tetragonal BaWO4: theory against experiment

Lattice thermal conductivity at 300 K: measured: 3 W/(m K) (thermal conductivity, single crystal, 298 K) | calculated: Boltzmann equation in PET-MAD, on a structure that the potential relaxed and DFT didn't, by the Boltzmann equation in a learned potential 2.43 W/(m K); Boltzmann equation in r2SCAN+U 2.53 W/(m K); r2SCAN 2.472 W/(m K); Boltzmann equation in the hybrid HSE06, by the Boltzmann equation in HSE06 2.12 W/(m K); Slack's formula on r2SCAN's elastic constants 1.6 W/(m K); PET-OMAD-S (machine-learned potential) 2.042 W/(m K); PBEsol 2.163 W/(m K); Boltzmann equation in r2SCAN 2.49 W/(m K); Slack's formula on PBE's elastic constants 1.5 W/(m K)
Highest zone-center phonon (calculated without LO-TO splitting): measured: 926 cm⁻¹ (scheelite, single crystal, 300 K, Raman scattering); 925 cm⁻¹ (spontaneous Raman); 924 cm⁻¹ (scheelite, tetragonal, powder, Raman) | calculated: PET-OMAD-S (machine-learned potential) 909.5 cm⁻¹; r2SCAN+rVV10 940 cm⁻¹; r2SCAN 938 cm⁻¹; rVV10 893 cm⁻¹; r2SCAN+D3 940 cm⁻¹; revPBE 897 cm⁻¹; PET-OMat-S (machine-learned potential) 869.4 cm⁻¹; PBE0 959 cm⁻¹; BLYP 887 cm⁻¹; PBEsol 919.5 cm⁻¹; PBE 904 cm⁻¹; HSE06 959.5 cm⁻¹; vdW-DF3-opt2 912 cm⁻¹; LDA 932 cm⁻¹